Computed values

crystal & space group & case & theory & remark & calculated energy band gap [eV] & expt. \\
\hline
HfSnS₄ & No. 164 & (0001) biaxial strain, ε_∥ = +2.4%, ε_⊥ = 0 & PBE0 & - & 2.46 & - \\
BN & No. 42 & - & GW (G0W0@PBE) & - & 4.97 & BN (phase not stated): band gap 6.4 eV (300 K, indirect) \\
Ba₂SbTaO₆ & No. 225 & - & DFT-LDA & - & 1.63 & - \\
SiGe & P-3m1 & +2.4% biaxial strain in the (0001) plane, other dimensions held & DFT (PBEsol) & - & 0.00 & Si0.5Ge0.5 (alloy, amorphous): optical gap 1.45 eV (film, hydrogenated a-Si,Ge:H, about 50 at.% Ge, glow discharge, Tauc plot) \\
TiVO₄ & No. 8 & +1% [010] uniaxial strain & DFT (PBE) & - & 0.17 & - \\
La₂TiNiO₆ & No. 123 & - & DFT (r2SCAN) & - & 0.00 & - \\
α-quartz SiO2 & P3121 & +1% uniaxial strain along [0001] & DFT (PBE) & - & 5.83 & unstrained SiO2 (α-quartz, P3121): band gap 8.9 eV \\
Pb3SnTi2O9 & P4mm & - & HSE03 & - & 2.65 & - \\
MgAg2 & Cmcm & - & DFT (r2SCAN) & - & 0.00 & - \\
ZrWTi₂O₈ & No. 47 & - & hybrid DFT (HSE06) & - & 0.00 & - \\
ReMoS₄ & - & sheet, +1.6% in-plane uniaxial strain perpendicular to the shortest lattice vector, other dimensions fixed & DFT (r2SCAN) & - & 0.00 & - \\
BaCaHf₂O₆ & No. 123 & lattice parameters set to BaSrHf₂O₆ values & HSE06@PBE & - & 5.37 & - \\
Pt₂Pd₂GeSi₃ & No. 6 & -0.75% [010] uniaxial strain & DFT (PBE) & - & 0.00 & - \\
K2Te & Fm-3m & at 1 GPa & hybrid DFT (HSE06) & - & 2.97 & - \\
quartz-type BeF₂ & No. 152 & - & DFT (r2SCAN) & - & 9.10 & - \\
GaN & No. 187 & at 10 gigapascals & DFT (PBE) & - & 0.00 & GaN (P63mc) at ambient pressure: band gap 3.36 eV (300 K, direct) \\
NbW₂MoS₈ & No. 44 & -4.5% [001] uniaxial strain & PBE+D3(BJ) & - & 0.00 & - \\
Ta₃VC₄ & No. 11 & +1% (001) biaxial strain & LAK & - & 0.00 & - \\
GeHf2O6 & C2 & - & DFT (PBEsol) & - & 4.32 & - \\
TiMoGeSi₃ & No. 38 & - & DFT (PBEsol) & - & 0.00 & - \\
tetragonal perovskite BaTiO₃ & - & -1.2% (110) biaxial strain & hybrid DFT (HSE06) & - & 3.29 & unstrained BaTiO3 (P4mm): band gap 3.25 eV \\
GeSi₃C₃Sn & No. 160 & uniaxial [11̄00] strain of +1%, laterally clamped & optB88-vdW & - & 0.00 & - \\
Y₃Sc₂InN₆ & No. 10 & +1.5% [100] uniaxial strain & PW91 & - & 0.62 & - \\
Zr₃TiSe₈ & No. 25 & - & HSEsol & - & 0.92 & - \\
CrVO₂S₂ & No. 65 & - & DFT-LDA & - & 0.00 & - \\
Mo2SeTe3 & P3m1 & +1.6% uniaxial strain along [0001] & LDA (VWN) & - & 0.64 & - \\
GdYBr₆ & - & sheet & hybrid DFT (HSE06) & - & 5.38 & - \\
Fe₂PtPd & No. 65 & at 4 gigapascals & LDA (VWN) & - & 0.00 & - \\
Ta₆CN₂ & No. 12 & +2.4% (001) biaxial strain & DFT (PBEsol) & - & 0.00 & - \\
FeV4TaO12 & Cmmm & - & DFT (r2SCAN) & not the ground state & 0.00 & - \\
anatase TiO₂ & - & uniaxial [110] strain of +2%, laterally clamped & GFN1-xTB (tight binding) & - & 1.71 & unstrained TiO2 (anatase, I41/amd): band gap 3.2 eV (bulk) \\
CuBiSeCl2 & Cmcm & +2.4% biaxial strain in the (001) plane, other dimensions held & PBEsol+D3(BJ) & - & 0.42 & unstrained CuBiSeCl2 (Pnma): band gap 1.33 eV (powder, 300 K, diffuse reflectance) \\